Computed values

With rVV10, we obtain for Ge3InGaTe6 (space group R3m) (remark: without LO-TO splitting) a highest zone-center phonon of 178 cm-1.

With r2SCAN meta-GGA, we obtain for Bi2YLa (space group R-3m) ((10-10) in-plane biaxial strain of +0.5%) a lattice constant c of 22.56 Å, a density of 7.789 g/cm³, a mean distance to the nearest neighbour of 3.221 Å, a shortest distance from La to its first shell of neighbours of 3.305 Å, a longest distance from La to its first shell of neighbours of 3.311 Å and a strain normal to the (10-10) plane of -0.419 %.

With AM05, we obtain for AlTaC2 (space group P4/mmm) a density of states within about 0.2 eV of the Fermi level of 0.228 states/eV per atom and a mean Fermi velocity of 5.120 10⁵ m/s.

With HSEsol, we obtain for Ni5Mn (space group Cmmm) a volume of 11.0 Å³/atom.

In experiments on SiC (3C, F-43m) at ambient pressure, the smallest direct gap is 6.0 eV (298 K). With B3LYP, we obtain for silicon carbide (space group Imm2) (external pressure of 8 GPa) a theoretical smallest direct gap of 3.189 eV.

With HISS, we obtain for Sn2Cd2P3Sb (space group C2) a volume of 27.1 Å³/atom.

Calculations on HgB2C8N8 (space group P-3m1) with PBEsol+D3(BJ) yield a volume of 16.2 Å³/atom.

Measurements on Al2GaN3 (alloy, P63mc) find a refractive index of 2.211 (film, along c, prism coupling at 632.8 nm). Calculations on Al2GaN3 (space group P6_3mc) (external pressure of 8 GPa) with HSE06+BSE yield a refractive index at 589 nm with excitons of 2.238.